Computed values

TiS3 in Cmcm, No. 63, (010) biaxial strain, ε = +0.75%
functional: r2SCAN+D3(BJ)
length of lattice vector a: 5.011 angstrom
b-axis lattice constant: 17.62 angstrom
c: 3.425 angstrom
volumetric mass density: 3.163 g/cc
mean NN distance: 2.245 angstrom
shortest S–neighbor distance in the first coordination shell: 2.034 angstrom
experiment: unstrained TiS3 (P21/m): density 3.22 g/cm³ (pycnometry)

Lu2Ni2Al in Immm
functional: HSE06 hybrid DFT
DOS near E_F (about ±0.2 eV): 0.430 states/eV per atom

CsAcSeS in P2/m, No. 10
functional: r2SCAN meta-GGA
volumetric mass density: 5.250 g/cc
mean NN distance: 3.198 angstrom
length of lattice vector a: 7.888 angstrom
b-axis lattice constant: 4.553 angstrom
c: 8.703 angstrom
β (conventional cell): 107.6 degrees

AgGaSe2 in P-4m2, No. 115
functional: PET-MAD-S 1.6 (machine-learned potential)
volume: 25 Å^3/atom
experiment: AgGaSe2 (I-42d): volume 24.42 Å³/atom (diffraction)